Calculated properties

compound  space group  case  theory  remark  result  measured
FeB  P-6m2  +1.5% biaxial strain in the (11-20) plane  DFT (LDA)  -  V/N 8 Å^3/atom  unstrained FeB (Pnma): volume 8.23 Å³/atom (300 K, diffraction)
trigonal AcScTeO₆  P312  -  DFT (r2SCAN)  -  lowest zone-centre optic mode frequency (negative when imaginary) 94.02 cm⁻¹; orientationally averaged electronic relative permittivity ε_r,∞ 3.608; long-wavelength index of refraction (isotropic average) 1.899; birefringence (n_e − n_o) -0.097  -
tetragonal lanthanum zinc oxide La₂ZnO₂  I4/mmm  -  DFT (r2SCAN)  -  unit-cell parameter a 4.148 Å; lattice constant c 12.78 Å; density ρ 5.668 g/cm³; mean nearest-neighbor separation 2.621 Å  -
cubic V-Pt-Al compound VPt₂Al  Fm3̄m  -  r²SCAN+rVV10  -  V/N 15 Å^3/atom  -
tetragonal Nb-Au-Ga compound NbAu₆Ga  P4/mmm  -  BEEF-vdW  -  E_f 0.1 eV atom⁻¹  -
tetragonal cadmium tin sulfide Cd₄SnS₅  I4/mmm  at 2 GPa  PET-OMAD-S (machine-learned potential)  -  lowest zone-centre optic mode frequency (negative when imaginary) 39.51 cm⁻¹  -
cubic Al₈AsN₇  F4̄3m  -  hybrid DFT (HSE06)  -  hole conductivity effective mass (directional harmonic mean) 0.464 m_e  -
monoclinic calcium lead tin telluride CaPbSn₂Te₄  P2/m  -  DFT (r2SCAN)  -  density ρ 6.201 g/cm³; mean nearest-neighbor separation 3.199 Å; unit-cell parameter a 7.881 Å; b-axis length 4.542 Å; lattice constant c 7.891 Å; lattice parameter β (conventional cell) 109.4 deg  -
Zr3Sc3Ru2Rh4  I4/mmm  -  MACE-MPA-0 (machine-learned potential)  -  E_f -0.8 eV atom⁻¹  -
IrPdZnGa  F-43m  -  DFT (PBEsol)  -  lowest zone-centre optic mode frequency (negative when imaginary) 134.2 cm⁻¹  -
tetragonal Ca-Hf-Ir-Al compound CaHfIr₂Al  I4̄m2  -  DFT (PBEsol)  -  single-crystal elastic constant C33 231.7 GPa; single-crystal elastic constant C44 30.80 GPa; orientationally averaged unscreened plasma frequency 3.745 eV; Drude ħω_p (ab-plane component) 3.481 eV; ħω_p,c 4.224 eV; directionally averaged resistivity–mean free path product 17.26 10⁻¹⁶ Ω m²  -
tetragonal Lu₂NbPO₈  P4̄2m  -  DFT (PBEsol)  -  Debye temperature derived from elastic moduli 396.2 K  -
IrNiCuAl3  P4mm  -  PET-OMat-S (machine-learned potential)  -  bulk modulus 160 GPa  -
tetragonal La-Pd-Cu compound La₂PdCu  P4/mmm  -  AM05  -  E_f -0.4 eV atom⁻¹  -
orthorhombic Ge₃Sn₂C₃  Fmm2  -  DFT (PBEsol)  -  lowest zone-centre optic mode frequency (negative when imaginary) 105.1 cm⁻¹  -
trigonal barium tin telluride BaSn₂Te₃  P3̄m1  -  MACE-MPA-0 (machine-learned potential)  -  bulk modulus 34 GPa  -
wurtz-stannite Ag₂CdSiS₄  -  +0.8% biaxial strain in the (010) plane  PBEsol+D3  -  V/N 21 Å^3/atom  -
orthorhombic molybdenum borocarbide  Amm2  -  DFT (PBEsol)  -  V/N 10 Å^3/atom  -
D022 niobium trialuminide  I4/mmm  -1.5% uniaxial strain along [100], other dimensions held  DFT (r2SCAN)  -  mean nearest-neighbor separation 2.691 Å; minimum first-shell coordination distance d_min of Nb 2.691 Å; largest Nb–ligand distance in the first coordination shell 2.878 Å  -
monoclinic In-Sn-Bi compound InSnBi  Cm  -  DFT (r2SCAN)  -  V/N 29 Å^3/atom  -
Ti3RhZn2  P4mm  -  PET-OMat-S (machine-learned potential)  -  lowest zone-centre optic mode frequency (negative when imaginary) 113.9 cm⁻¹  -
BaBO3  P1  -  SevenNet-0 (machine-learned potential)  without LO-TO splitting  maximum zone-center phonon frequency (no LO-TO splitting) 1362 cm⁻¹  -
triclinic Zr₂SSe₃  P1̄  -  r²SCAN+rVV10  -  hole conductivity effective mass (directional harmonic mean) 0.310 m_e  -
InSnF5  Immm  +1.5% biaxial strain in the (001) plane, other dimensions held  DFT (r2SCAN)  -  lowest zone-centre optic mode frequency (negative when imaginary) 15.39 cm⁻¹; orientationally averaged electronic relative permittivity ε_r,∞ 2.525; long-wavelength index of refraction (isotropic average) 1.589  -
AsSI  C2/m  -  rVV10  doubtful  average electron effective mass 0.23 m_e  -
trigonal zinc indium antimonide Zn₂InSb₂  P3̄m1  -  DFT (PBEsol)  -  orientationally averaged unscreened plasma frequency 4.729 eV; Drude ħω_p (ab-plane component) 5.040 eV; ħω_p,c 4.037 eV; directionally averaged resistivity–mean free path product 19.23 10⁻¹⁶ Ω m²; ab-plane ρ × λ 17.16 10⁻¹⁶ Ω m²; out-of-plane (c-axis) ρλ product 25.34 10⁻¹⁶ Ω m²  -
tetragonal Hf-Mo-In compound Hf₂MoIn  P4/mmm  -  PET-OMat-S (machine-learned potential)  -  isotropic shear modulus μ (Hill approximation) 56.10 GPa; Hill-averaged Young's modulus 145.0 GPa; single-crystal elastic constant C11 196.3 GPa; single-crystal elastic constant C12 90.59 GPa; single-crystal elastic constant C13 87.31 GPa; single-crystal elastic constant C33 141.2 GPa  -
triclinic Sn₂PtSe₃S₃  P1  -  DFT (r2SCAN)  doubtful: it includes the strain energy of another functional's geometry  excess enthalpy over a mechanical mixture of P3̄1m Sn₂PtSe₆ and P3̄1m Sn₂PtS₆ 3.345 meV per atom  -
tetragonal zirconium titanium silicide ZrTiSi  I4/mmm  -  hybrid DFT (HSE06)  -  lowest zone-centre optic mode frequency (negative when imaginary) 145.4 cm⁻¹  -
monoclinic Ba₄Pb₂BiAsSb₂  Pm  -  PET-MAD-S 1.6 (machine-learned potential)  -  E_f -0.9 eV atom⁻¹  -
WV2N  C2/m  -  DFT (PBEsol)  -  Voigt-Reuss-Hill Poisson ratio ν_VRH 0.313; longitudinal acoustic velocity (polycrystalline average) 6.413 km/s; transverse wave speed c_T in a polycrystalline solid 3.344 km/s; Debye temperature derived from elastic moduli 492.2 K  -
monoclinic V-Au compound V₂Au  C2/m  -  hybrid DFT (HSE06)  -  Debye temperature derived from elastic moduli 334.3 K  -